r2SCAN run on Pu2Cl3F2 (space group C2/m, no. 12) finished: me* = 11.00 mₑ
r²SCAN+rVV10 run on indium antimonide (InSb) (space group P4_2/mnm, no. 136) finished: me* = 0.02 mₑ; vs measured: InSb (F-43m): electron mass = 0.014 m_e (298 K)
r²SCAN+rVV10 run on AgIn5S8 (space group C2, no. 5) finished: me* = 0.21 mₑ; vs measured: AgIn5S8 (alloy, Fd-3m): electron mass = 0.2 m_e (fit to temperature-dependent Hall data)
r²SCAN+rVV10 run on ReTe2Cl12 (space group P-1) finished: me* = 4.60 mₑ
r²SCAN+rVV10 run on Ca3HoSb3 (space group Cc, no. 9) finished: me* = 1.30 mₑ
r²SCAN+rVV10 run on C20H18Fe3N4O18 (space group P-1) finished: me* = 7.40 mₑ
r²SCAN+rVV10 run on C21H15NO8 (space group P1, no. 1) finished: me* = 9.70 mₑ
r2SCAN run on CaGe2S4 (space group Pnma, no. 62) finished: me* = 0.73 mₑ
r²SCAN+rVV10 run on Ba2HfZrS6 (space group Fm-3m, no. 225) finished: me* = 0.29 mₑ
r²SCAN+rVV10 run on Ca2AsBr (space group C2/c) finished: me* = 0.45 mₑ
r²SCAN+rVV10 run on CaAl2Si2-type BaCd2As2 (space group P-3m1) finished: me* = 0.14 mₑ
r2SCAN run on RbTiNbO5 (space group Pnma, no. 62) finished: me* = 1.60 mₑ